Simulation summary

formula & space group & method & remark & volume per atom [A^3/atom] & measured \\
\hline
DyH2 & Fm-3m & TM & - & 12.1 & volume = 11.72 Å³/atom (diffraction) \\
hexagonal Hf$_3$Cr$_3$As$_2$P & P$\bar{6}$ & HSE06 & - & 14.9 & - \\
tetragonal Y$_8$Ti & I4/mmm & PBEsol & - & 28.9 & - \\
Pd4Au3Sn & I4/mmm & PBEsol & - & 16.1 & - \\
orthorhombic La$_4$P$_4$SeS$_3$ & Pmn2$_1$ & PBEsol & - & 22.6 & - \\
trigonal CoAuAgSn$_2$ & P3m1 & r2SCAN & - & 19.0 & - \\
monoclinic ZrGe & C2/c & r2SCAN & - & 18.8 & - \\
tetragonal BaNaSeF & P4/nmm & r2SCAN & - & 24.2 & - \\
rhombohedral InGaSTe & R3m & rVV10 & - & 29.6 & - \\
trigonal Fe$_5$Si & P$\bar{3}$m1 & PBEsol & - & 10.7 & - \\
CoPdNi4 & C2/m & SevenNet-l3i5 (machine-learned potential) & - & 11.7 & - \\
tetragonal LaTa$_2$Fe$_3$ & P4/mmm & PET-OMat-S (machine-learned potential) & - & 16.2 & - \\
monoclinic Hf$_3$MoN$_4$ & C2/m & PET-OMat-S (machine-learned potential) & - & 11.3 & - \\
tetragonal TiTaSb & I4/mmm & PBEsol & - & 19.0 & - \\
tetragonal SiGeO$_4$ & I$\bar{4}$ & rigid-ion Morse (force field) & doubtful & 18.9 & - \\
monoclinic Ti$_2$VSe$_6$ & C2/m & r2SCAN+D3(BJ) & - & 21.9 & - \\